Calculated properties

## MoHfSi4 (space group F222, No. 22)
MACE-MPA-0 (machine-learned potential) results
formation energy: -0.40 eV/atom

## Mg4CdTe5 (space group R3m)
GGA-PBE results
formation energy: -0.79 eV/atom

## Ti2HfBa3O9 (space group Amm2, No. 38)
DFT-LDA results
remark: doubtful: it includes the strain energy of another functional's geometry
formation energy: -3.71 eV/atom

## Pd3PtGe4 (space group Pm, No. 6)
GGA-PBE results
formation energy: -0.44 eV/atom

## PbLu3S4 (space group Pm-3m, No. 221)
GGA-PBE results
formation energy: -1.35 eV/atom

## ordered Cd0.5Zn0.5Te (space group P3m1, No. 156)
PET-OMat-S (machine-learned potential) results
formation energy: -0.45 eV/atom

## ordered GeS1.5Se0.5 (space group P3m1, No. 156)
DFT-LDA results
remark: doubtful: it includes the strain energy of another functional's geometry
formation energy: -0.30 eV/atom

## Ni3IrSi4 (space group Pm, No. 6)
DFT-LDA results
remark: doubtful: it includes the strain energy of another functional's geometry
formation energy: -0.62 eV/atom

## Al2NP (space group P3m1, No. 156)
GGA-PBE results
formation energy: -0.67 eV/atom

## SnHfS2Te2 (space group P3m1, No. 156)
PBE+D3(BJ) results
formation energy: -0.73 eV/atom

## CoRuV2Ge2 (space group Pmn2_1, No. 31)
r²SCAN results
formation energy: -0.21 eV/atom

## TiZr2MoSi8 (space group Amm2, No. 38)
GGA-PBEsol results
formation energy: -0.58 eV/atom

## Al2AsSb (space group R3m)
GGA-PBE results
formation energy: -0.29 eV/atom

## Hg2Pd2Y3Li (space group R-3m, No. 166)
GGA-PBE results
formation energy: -0.31 eV/atom

## LiHS (space group Pcca, No. 54)
MS2 results
remark: doubtful: it includes the strain energy of another functional's geometry
formation energy: -0.86 eV/atom
experimental value: LiHS (phase not stated): formation enthalpy -0.8789 eV/atom

## IrPdGeSi (space group Pm)
GGA-PBE results
formation energy: -0.47 eV/atom

## kagome SnFe (space group P6/mmm, No. 191)
SevenNet-l3i5 (machine-learned potential) results
remark: not the ground state
formation energy: -0.04 eV/atom

## AlBN2 (space group P-6m2)
rev-vdW-DF2 results
formation energy: -0.53 eV/atom

## SrAl2SnO6 (space group P-3m1)
MACE-MPA-0 (machine-learned potential) results
formation energy: -2.51 eV/atom

## Mg2RbCsF6 (space group P-6m2, No. 187)
GGA-PBE results
formation energy: -3.21 eV/atom

## ordered AlP0.5Sb0.5 (space group R-3m, No. 166)
r²SCAN results
formation energy: -0.15 eV/atom

## AlCd2Mn (space group Fm-3m, No. 225)
GGA-PBEsol results
formation energy: 0.31 eV/atom

## TaTe4 (space group P4/mcc, No. 124)
SCAN results
formation energy: -0.25 eV/atom

## BiHgRb2F6 (space group Fm-3m, No. 225)
WC results
remark: doubtful: it includes the strain energy of another functional's geometry
formation energy: -2.16 eV/atom

## ZrNbSiO6 (space group P3m1, No. 156)
GGA-PBE results
formation energy: -2.40 eV/atom

## ZrTaSi2 (space group Pmmn)
GGA-PBE results
formation energy: -0.41 eV/atom

## Pt3Fe (space group C2/m)
GGA-PBE results
formation energy: -0.14 eV/atom
experimental value: Pt3Fe (Pm-3m): formation enthalpy -82.6 kJ/mol, or -0.214 eV per atom (give or take 0.024)

## TiHg2O4 (space group I4/mmm, No. 139)
PW91 results
remark: doubtful: it includes the strain energy of another functional's geometry
formation energy: -1.31 eV/atom

## ordered Mo5Ge1.5Si1.5 (space group Fmm2, No. 42)
GGA-PBE results
formation energy: -0.27 eV/atom

## Zn2MgO3 (space group P6_3mc, No. 186)
AM05 results
remark: doubtful: it includes the strain energy of another functional's geometry
formation energy: -1.82 eV/atom

## ordered In0.5Ga1.5O3 (space group R-3, No. 148), R-3 ordering, 12% unlike pairs
SevenNet-l3i5 (machine-learned potential) results
formation energy: -1.73 eV/atom

## ordered NiGe0.125Si0.875 (space group Pm, No. 6)
GGA-PBE results
formation energy: -0.47 eV/atom